| Formula | Space group | Case | Functional | Remark | Result | experiment |
|---|---|---|---|---|---|---|
| SnSi4 | Imm2 | - | WC | doubtful: it includes the strain energy of another functional's geometry | E_f 0.08 eV atom⁻¹ | - |
| monoclinic Ba3IrO6 | C2/m, monoclinic | (010) surface plane, film thickness 12.0 Å | HISS | not the ground state | ionization potential 5.57 eV | - |
| Co3Pt | I4/mmm | (100) surface, 9.0 Å film | HSE06 | doubtful: the cells may be in different spin or electronic states, so their differences needn't come from the stated change | net magnetization 1.64 μB per atom | - |
| tetragonal CaCu4Zn4 | I4/m, tetragonal | (101) surface plane, film thickness 3.8 Å | HSE06 | - | calculated energy gap 0.00 eV | - |
| tetragonal SrPd2ZnGa | I-4m2, tetragonal | neutral O interstitial, 25-atom host supercell | PBEsol | - | electronic DOS in a window of about ±0.4 eV centered on the Fermi energy 0.403 states/eV per atom | - |
| tetragonal Nb2VSi2 | P4/mbm, tetragonal | (100) surface plane, film thickness 13.0 Å | r2SCAN+SOC | - | specific surface energy 2.73 J/m2 | - |
| rhombohedral MgPtO3 | R3c, rhombohedral | In dopant on a Mg site, on 1 of 8 sublattice sites | MN15-L | doubtful: the moment doesn't fit the electron count, so bands are partly filled on this k-mesh | total spin magnetic moment of the cell 0.650 Bohr magnetons; maximum local spin moment 0.071 Bohr magnetons | - |
| Pb3Sn2S4Se | Imm2 | neutral Pb interstitial, 30-atom cell, from the pure elements | AM05 | doubtful: it includes the strain energy of another functional's geometry | ΔEf 2.19 eV | - |
| rhombohedral HfTiSnS6 | R3, rhombohedral | sheet, 1 monolayer | HSE06+BSE | - | binding energy of the lowest Q = 0 exciton 0.562 eV; lowest bright exciton energy 1.189 eV | - |
| tetragonal BaBi4O6Cl2 | I4/mmm, tetragonal | neutral vacant Bi site (site 1 of 2), 26-atom host supercell | r2SCAN | - | electronic DOS in a window of about ±0.4 eV centered on the Fermi energy 0.686 states/eV per atom | - |
| ZnAl2GeN4 | I-42m | B substituting for Ge, 1 in 5 | r2SCAN | - | unit cell dimension a 4.431 Å; c-axis length 8.619 Å; average bond length at the dopant site (4 nearest neighbors) 1.625 Å; per-atom volume change ΔV/V0 -2.564 % | - |
| SrAg2Al2 | Cmme | Ge substituting for Al (4-fold site), 1 in 12 | HSE06 | - | electronic DOS in a window of about ±0.4 eV centered on the Fermi energy 0.398 states/eV per atom | - |
| In3Ga2As2Sb3 | R3m | (11-20) surface, 8.8 Å film | r2SCAN | - | electron affinity χ 3.88 eV | - |
| tetragonal BaMgAu | P4/nmm, tetragonal | (101) surface plane, film thickness 4.0 Å | WC | - | calculated energy gap 0.00 eV | - |
| L12 CrCo3 | Pm-3m | - | HISS | doubtful: the cell isn't fully relaxed | net magnetization 2.25 μB per atom | - |
| rhombohedral Mg2SeTe | R3m, rhombohedral | Bi dopant on a Se site, on 1 of 16 sublattice sites | GW (G0W0 from r2SCAN) | doubtful | calculated widest gap in the density of states around EF 1.640 eV | - |
| hexagonal Hf6GaSb2 | P-62m, hexagonal | (10-10) surface plane, film thickness 13.0 Å | r2SCAN+D3(BJ)-ATM | - | electronic DOS in a window of about ±0.2 eV centered on the Fermi energy 0.822 states/eV per atom | - |
| CoGe | Pnma | - | r2SCAN+rVV10 | - | mean atomic volume 12.7 Å³/atom | - |
| KTaO3 | C2/c | - | PBEsol | - | mean atomic volume 16.0 Å³/atom | KTaO3 (Pm-3m): volume = 12.69 Å³/atom (298 K, diffraction) |
| In3Ga4AlN8 | Pm | neutral Al-on-Ga antisite (site 2 of 4), 32-atom cell, from the pure elements | MACE-MPA-0 (machine-learned potential) | - | ΔEf -1.65 eV | - |
| Au3SbBi2 | - | (100) film, thickness ≈ 14 Å, indexed as {11-20} in the underlying hexagonal cell | PBEsol | - | unit cell dimension a 5.531 Å; unit-cell edge length b 7.780 Å; ⟨dNN⟩ 2.827 Å; thickness d from the bottommost to the topmost atom 11.35 Å | - |
| La4Co2Zn3 | P2/m | - | MACE-MPA-0 (machine-learned potential) | - | arithmetic mean of the Voigt and Reuss shear moduli 20.45 GPa; E_VRH 53.46 GPa; Poisson's ratio (Voigt–Reuss–Hill average) 0.307; speed of sound (longitudinal, polycrystalline) 3.289 km/s; transverse wave speed cT in a polycrystalline solid 1.736 km/s; Debye temperature from elastic constants 201.3 K | - |
| tetragonal Mn2Pd3 | I4/mmm, tetragonal | (001) surface plane, film thickness 15.5 Å | PBEsol+SOC | not the ground state | work function Φ 4.80 eV | - |
| tetragonal WRu2Al | P4/mmm, tetragonal | - | PET-OMat-S (machine-learned potential) | - | mean atomic volume 14.2 Å³/atom | - |